First-principles data

[GFN1-xTB (tight binding)] NbS4W, two-dimensional structure, +2.4% biaxial strain in its plane (remark: without LO-TO splitting): highest phonon wavenumber at q = 0 (without LO–TO splitting) = 387 cm⁻¹
[SevenNet-l3i5 (machine-learned potential)] hexagonal CeHgSn in P6_3mc (remark: without LO-TO splitting): highest phonon wavenumber at q = 0 (without LO–TO splitting) = 112 cm⁻¹
[r2SCAN meta-GGA] MoS2, sheet (remark: without LO-TO splitting): highest phonon wavenumber at q = 0 (without LO–TO splitting) = 468 cm⁻¹
[PET-MAD-S 1.6 (machine-learned potential)] B20 NiSi in P2_13 (remark: without LO-TO splitting): highest phonon wavenumber at q = 0 (without LO–TO splitting) = 384 cm⁻¹; vs experimental value: NiSi (Pnma): highest zone-centre phonon = 398 cm⁻¹ (film, Raman scattering at room temperature)
[EAM (force field)] tetragonal Ag3Au2Cu3 in P4mm (remark: without LO-TO splitting): highest phonon wavenumber at q = 0 (without LO–TO splitting) = 201 cm⁻¹
[PBE+D3(BJ)] trigonal P2Pd3S8 in P-3m1, +1.5% uniaxial strain along [1-100] (remark: without LO-TO splitting): highest phonon wavenumber at q = 0 (without LO–TO splitting) = 700 cm⁻¹; vs experimental value: unstrained P2Pd3S8 (P-3m1): highest zone-centre phonon = 720 cm⁻¹ (Raman)
[DFT (PBEsol)] YSc4InN6 in C2/m (remark: without LO-TO splitting): highest phonon wavenumber at q = 0 (without LO–TO splitting) = 613 cm⁻¹
[DFT-LDA] trigonal ordered ZnSe0.5Te0.5 in P3m1 (remark: without LO-TO splitting): highest phonon wavenumber at q = 0 (without LO–TO splitting) = 221 cm⁻¹
[MACE-MPA-0 (machine-learned potential)] LaBiAl2O6 in P4/mmm (remark: without LO-TO splitting): highest phonon wavenumber at q = 0 (without LO–TO splitting) = 650 cm⁻¹
[PET-MAD-S 1.6 (machine-learned potential)] rhombohedral PbSSeSn in R3m (remark: without LO-TO splitting): highest phonon wavenumber at q = 0 (without LO–TO splitting) = 177 cm⁻¹
[SevenNet-0 (machine-learned potential)] rock-salt NbC in Fm-3m, -0.8% biaxial strain in the (001) plane (remark: without LO-TO splitting): highest phonon wavenumber at q = 0 (without LO–TO splitting) = 412 cm⁻¹; vs experimental value: unstrained NbC (Fm-3m): zone-centre TO phonon = 17 THz (zone-centre optical mode, TO and LO not distinguished)
[DFT-LDA] hexagonal ordered W0.5Mo0.5Te2 in P-6m2 (remark: without LO-TO splitting): highest phonon wavenumber at q = 0 (without LO–TO splitting) = 295 cm⁻¹
[DFT (PBEsol)] orthorhombic ORbTeY in Pmm2, -2.25% biaxial strain in the (001) plane, other dimensions held (remark: without LO-TO splitting): highest phonon wavenumber at q = 0 (without LO–TO splitting) = 423 cm⁻¹
[PBE+D3(BJ)] hexagonal AlAs6B5 in P-6m2 (remark: without LO-TO splitting): highest phonon wavenumber at q = 0 (without LO–TO splitting) = 740 cm⁻¹
[DFT (PBEsol)] GeSi3 in P2/m, +2.4% biaxial strain in the (001) plane, other dimensions held (remark: without LO-TO splitting): highest phonon wavenumber at q = 0 (without LO–TO splitting) = 474 cm⁻¹; vs experimental value: Si0.75Ge0.25 (diamond-type random alloy, Fd-3m): highest zone-centre phonon = 502 cm⁻¹ (film, 300 K, Raman scattering)
[r2SCAN meta-GGA] Br2Ge, two-dimensional structure (remark: without LO-TO splitting): highest phonon wavenumber at q = 0 (without LO–TO splitting) = 214 cm⁻¹